{"compound": "Sc2CoIn8", "space_group": "P4/mmm", "method": "DFT-PBEsol", "electronic density of states near the Fermi level (within about 0.4 eV) [states/eV per atom]": 0.444, "G_VRH [GPa]": 32.76, "polycrystalline Young's modulus (Hill) [GPa]": 85.67, "C11 [GPa]": 128.0, "C12 [GPa]": 46.66, "C13 [GPa]": 48.57}
{"compound": "WTi2S2Se4", "space_group": "P3m1", "system": "-3% biaxial strain in the (0001) plane", "method": "GFN1-xTB (tight binding)", "remark": "doubtful: it relaxed to a cell whose proportions differ from the given one's by over 8%", "strain energy [meV atom⁻¹]": 12.84, "average in-plane stress (tensile positive) [GPa]": -4.109}
{"compound": "beta-caesium lead bromide", "system": "+2.4% equibiaxial strain in (001)", "method": "DFT-PBEsol", "direction-averaged hole mass mh (harmonic mean) [mₑ]": 0.190, "strain energy [meV atom⁻¹]": 4.697, "average in-plane stress (tensile positive) [GPa]": 0.806, "expt.": "unstrained CsPbBr3 (Pnma): hole mass = 0.24 m_e (single crystal, angle-resolved photoelectron spectroscopy)"}
{"compound": "RbSrSb", "space_group": "P63/mmc", "method": "DFT (LDA)", "softest optical mode frequency at q = 0 (negative if unstable) [1/cm]": 66.76}